First-principles data

1. Sr₂Mn₂OS₂F₂ (I4/mmm): HSE06 computed smallest direct gap 3.236 eV, max. atomic spin moment ms 4.219 Bohr magnetons
2. Ba₂AuSb (P4/mmm): r²SCAN formation energy from the elements -1.02 eV/atom
3. GeSiC₂ (P6̄m2), external pressure of 6 GPa: PBEsol on HSE06 bands with spin–orbit coupling electron mobility (directional average, 300 K) 128.4 cm²/Vs, in-plane (basal) electron mobility at 300 K 160.5 cm²/Vs, electron mobility along the c axis at 300 K 64.34 cm²/Vs, p-type carrier mobility at 300 K (orientational average) 40.77 cm²/Vs, hole mobility perpendicular to the c axis at 300 K 46.38 cm²/Vs, hole mobility parallel to c at T = 300 K 29.56 cm²/Vs
4. Ca₂AgSb (Fm3̄m): PET-MAD-S 1.6 (machine-learned potential) Voigt–Reuss–Hill shear modulus 22.12 GPa, Hill Young's modulus EH 56.10 GPa, C11 73.16 GPa, C12 23.96 GPa, C44 20.60 GPa, νH 0.268
5. TaTi₄CN₄ (P3m1): r²SCAN volume 10.2 Å³ per atom
6. Rb2AuCuSe2 (C2/m), +1% uniaxial strain along [001]: LDA volume 31.2 Å³ per atom
7. Li₃GaP₂O₈ (C2/m): PBEsol polycrystalline transverse sound velocity 3.986 km/s, θD^el 624.3 K
8. Hg5Se2Te3 (R3m): PBEsol minimum optical phonon frequency ω_min at the Γ point (imaginary modes negative) 16.18 cm^-1
9. LaNiBi (F-43m): rMGGAC computed smallest direct gap 0.970 eV
10. AlMo₄ (I4/m): HSE06 volume 15.2 Å³ per atom
11. Cs₂NaTlF₆ (Fm3̄m): PBEsol volume 18.2 Å³ per atom
12. Be₄ZrTi (Immm): PBEsol+DMFT highest long-lived on-site d-electron moment in the paramagnetic (PM) phase 0.220 Bohr magnetons, largest equal-time local magnetic moment of any d shell 1.721 Bohr magnetons, quasiparticle mass enhancement 1.104
13. ScSbSe3 (P21/m), -2% uniaxial strain along [100]: LDA volume 24.8 Å³ per atom
14. hafnium disulphide (Pbca): PBEsol volume 19.0 Å³ per atom
15. Rb₂LiSb (F4̄3m): HSE06 volume 34.3 Å³ per atom
16. CaCdZn₂S₄ (Amm2), +0.75% [100] uniaxial strain: r²SCAN strain-induced change in total energy 0.256 meV atom⁻¹, uniaxial tensile stress (negative in compression) 0.459 GPa
17. VClBr₃ (Pmn2₁), external pressure of 1 GPa: r2SCAN+D3(BJ) d_max from V to its first coordination shell 2.276 Å, volumetric change -9.011 %
18. MgBe2Zn2S5 (R3m): PET-OMAD-S (machine-learned potential) Voigt–Reuss–Hill shear modulus 32.53 GPa, Hill Young's modulus EH 85.44 GPa, C11 124.9 GPa, C12 49.79 GPa, C13 44.64 GPa, C33 160.4 GPa
19. SiSn (P6₃mc), -0.5% (0001) biaxial strain: HSE06 lattice parameter along the a axis 4.225 Å, c lattice constant 20.86 Å, mass per unit volume 4.535 g/cc, mean nearest-neighbor separation 2.592 Å, d_min(Sn–first shell) 2.591 Å, d_max from Sn to its first coordination shell 2.612 Å
20. Rb₂ZnH₄ (I4/mmm): AM05 C33 25.76 GPa, νH 0.188, longitudinal wave velocity of the polycrystalline aggregate 3.213 km/s, polycrystalline transverse sound velocity 1.991 km/s, θD^el 256.2 K
21. 2H-tungsten disulphide, shear strain of +3.38% between the [112̄0] and [0001] directions: LDA (VWN) computed smallest direct gap 1.831 eV; vs measured: unstrained WS2 (P63/mmc): smallest direct gap 1.97 eV (spectroscopic ellipsometry)
22. BiGaTeO6 (P312): PBEsol volume 12.9 Å³ per atom
23. BaHfSb2O8 (P-3m1): HISS+SOC computed band gap 5.29 eV
24. InAlPAs (R3m), +0.5% (0001) biaxial strain: GFN1-xTB (tight binding) strain-induced change in total energy 0.431 meV atom⁻¹, half-trace of the in-plane stress tensor (compression negative) 0.601 GPa
25. RbLaTl₂I₆ (R3): SevenNet-0 (machine-learned potential) (remark: without LO-TO splitting) ω_max(Γ) 109 cm^-1
26. MgPb₅ (P6̄2m): HSE06 D(E) averaged from about 0.2 eV below to about 0.2 eV above EF 0.492 states/eV per atom
27. Ag₂GeTeO₆ (R3): HSE06 computed smallest direct gap 2.115 eV
28. magnesium selenide (P4₂/mnm): r²SCAN (remark: without LO-TO splitting) ω_max(Γ) 316 cm^-1
29. Cu₃Sn (I4/mmm): OFR2 D(E) averaged from about 0.2 eV below to about 0.2 eV above EF 0.234 states/eV per atom, average Fermi velocity 9.880 10⁵ m/s
30. Ti2NbIn (Fm-3m): PBEsol D(E) averaged from about 0.2 eV below to about 0.2 eV above EF 0.879 states/eV per atom, average Fermi velocity 3.580 10⁵ m/s, Voigt–Reuss–Hill shear modulus 50.27 GPa, Hill Young's modulus EH 134.3 GPa, C11 182.4 GPa, C12 113.1 GPa
31. Nb₃AlC (Pm3̄m): HSE06 (remark: doubtful: it includes the strain energy of another functional's geometry) formation energy from the elements -0.28 eV/atom
32. Ca2O2BrCl2 (C2/m): r2SCAN+rVV10 D(E) averaged from about 0.4 eV below to about 0.4 eV above EF 0.337 states/eV per atom